DFT results

We ran r²SCAN+U on K2AgCoF6 (P-1) and found that its total magnetic moment per atom is 0.00 μ_B/atom.
When triclinic NbO₁₀P₂Re (P1̄, #2) is calculated with DFT (r2SCAN), the ρ_calc is 4.79 g/cc, the ΔE vs. competing phases is 37 meV/atom, the crystal binding energy relative to isolated atoms is 5.82 eV per atom and the DOS at E_F is 0.17 per eV per atom.
When orthorhombic CaLiN (Pnma, #62) is calculated with DD-r²SCANH, the theoretical band gap E_g is 3.02 eV.
We ran hybrid DFT (HSE06) on hexagonal LaNTeZn (P6₃mc, #186) and found that its theoretical lowest direct bandgap is 3.03 eV.
In the lab, CdF2 (Fm-3m) shows a smallest direct gap of 8.4 eV. We ran hybrid DFT (HSE06) on trigonal CdF₂ (P3̄m1, #164) and found that its theoretical lowest direct bandgap is 5.33 eV.
We ran r²SCAN+rVV10 on wolframite-type InO₄Ta and found that its total magnetic moment per atom is 0.00 μ_B/atom.
We ran DFT (r2SCAN) on tetragonal Ir₁₃Pt₂Sc₅ (P4/mmm, #123) and found that its volume per atom is 15.1 Å³ per atom.
When trigonal Cs₂F₆IrNa (P3̄m1, #164) is calculated with r²SCAN+rVV10, the volume per atom is 18.3 Å³ per atom.
When CoAsO4 (P2/c) is calculated with r²SCAN+U, the E_f is -1.27 eV per atom.
We ran DFT (r2SCAN) on AuCrS2 (R-3m) and found that its ρ_calc is 6.74 g/cc, its ΔE vs. competing phases is -62 meV/atom and its crystal binding energy relative to isolated atoms is 3.96 eV per atom.
We ran r²SCAN+rVV10 on tetragonal Cl₂F₂Th (I4/m, #87) and found that its total magnetic moment per atom is 0.00 μ_B/atom.
We ran DFT-PBE on tetragonal Be₂Co₂Th (I4/mmm, #139) and found that its ρ_calc is 8.92 g/cc, its ΔE vs. competing phases is 35 meV/atom, its crystal binding energy relative to isolated atoms is 5.02 eV per atom and its DOS at E_F is 0.47 per eV per atom.